First-principles data

[PET-OMAD-S+D3(BJ) (machine-learned potential)] hexagonal Mo2Se3Te (P-6m2): formation energy from the elements = -0.57 eV per atom
[PBEsol+D4] orthorhombic In2GaBAs4 (Pmm2): theoretical energy gap = 0.00 eV
[mBEEF] NiO (R-3m): theoretical energy gap = 2.26 eV; vs experiment: band gap 4.0 eV (powder, O K-edge x-ray emission and absorption)
[DFT-PBEsol] Mn3Si4 (I4/mmm) (remark: without LO-TO splitting): highest-frequency Γ mode without LO–TO splitting = 481 cm^-1
[rVV10] Zr2SSe2Te (P3m1), on the lattice of Sn2SSe2Te (remark: doubtful: the gap is so narrow that the bands may be crossed or inverted): theoretical energy gap = 0.02 eV
[r2SCAN+rVV10] hexagonal Ba2LiAuAs2 (P-6m2), biaxial ε∥ = -2%, (10-10) plane: V/N = 26.2 Å^3/atom
[DFT-HSE06] orthorhombic Sc2AlN3 (Immm), +3.6% [010] uniaxial strain: theoretical smallest direct gap = 2.953 eV, energy relative to the unstrained structure = 11.08 meV/atom, uniaxial stress (+ tensile, − compressive) = 9.071 GPa
[DFT-PBEsol] orthorhombic MoZr2TiN4 (Cmmm): ΘD (elastic) = 707.1 K
[DFT-PBEsol] tetragonal Nb5Ni (P4/mmm) (remark: without LO-TO splitting): highest-frequency Γ mode without LO–TO splitting = 231 cm^-1
[optB88-vdW] cubic WPdNi4 (F-43m): theoretical energy gap = 0.00 eV
[rMS-RPBEl] tetragonal HfZr2Cu (P4/mmm), biaxial ε∥ = +0.8%, (001) plane: D(E) averaged from about 0.2 eV below to about 0.2 eV above EF = 0.868 states/eV per atom, mean Fermi speed = 2.845 10⁵ m/s, energy relative to the unstrained structure = 1.072 meV/atom, mean in-plane stress σ∥ (positive = tensile) = 1.236 GPa
[GFN1-xTB (tight binding)] 1T-TiS2 (P-3m1), +1.2% shear strain between [1-100] and [11-20]: D(E) averaged from about 0.2 eV below to about 0.2 eV above EF = 1.665 states/eV per atom, mean Fermi speed = 0.492 10⁵ m/s, energy relative to the unstrained structure = 0.354 meV/atom, shear stress = 0.544 GPa
[DFT-r2SCAN] monoclinic In5PAs2Sb2 (C2/m), strained +2.25% in shear between [001] and [010]: D(E) averaged from about 0.2 eV below to about 0.2 eV above EF = 0.467 states/eV per atom, energy relative to the unstrained structure = 1.078 meV/atom, shear stress = 0.664 GPa
[DFT-HSE06] tetragonal Ni2CuIn (I4/mmm) (remark: without LO-TO splitting): highest-frequency Γ mode without LO–TO splitting = 241 cm^-1
[DFT-r2SCAN] KInO2 (Pna21): minimum optical phonon frequency ω_min at the Γ point (imaginary modes negative) = 75.22 cm^-1
[DFT-HSE06] In2Ga2N3Sb (R3m), at 4 GPa: D(E) averaged from about 0.2 eV below to about 0.2 eV above EF = 0.087 states/eV per atom
[DFT-HSE06] tetragonal Cs2SrZnI2Br4 (I4/mmm): V/N = 39.0 Å^3/atom
[PET-OMat-S (machine-learned potential)] ZrTiSi (Fmmm): V/N = 17.5 Å^3/atom
[DFT (LDA)] hexagonal FeNi5 (P-6m2): formation energy from the elements = 0.01 eV per atom
[LMBJ] Cu2InGaS4 (I-42m): me* = 0.22 m_e
[DFT-r2SCAN] half-Heusler TiPtGe (F-43m), biaxial ε∥ = +0.8%, (001) plane (remark: without LO-TO splitting): highest-frequency Γ mode without LO–TO splitting = 250 cm^-1
[DFT (LDA)] tetragonal Mg2ScSn (P4/mmm), at 4 GPa: V/N = 19.6 Å^3/atom
[SevenNet-0 (machine-learned potential)] monoclinic Ta2NbV3AsP5 (Cm): modulus of rigidity (Hill average) = 63.31 GPa, aggregate Young's modulus Y (VRH) = 168.3 GPa, ω_max(Γ) of the simulation cell = 352.3 cm^-1, formation energy referenced to the Cm phases of Ta2Nb4AsP5 and Ta2V4AsP5 = -3.278 meV/atom, νH = 0.329, aggregate compressional wave velocity VP = 5.685 km s⁻¹
[DFT (LDA)] tetragonal MgPd2Zn (P4/mmm): D(E) averaged from about 0.2 eV below to about 0.2 eV above EF = 0.223 states/eV per atom, mean Fermi speed = 10.49 10⁵ m/s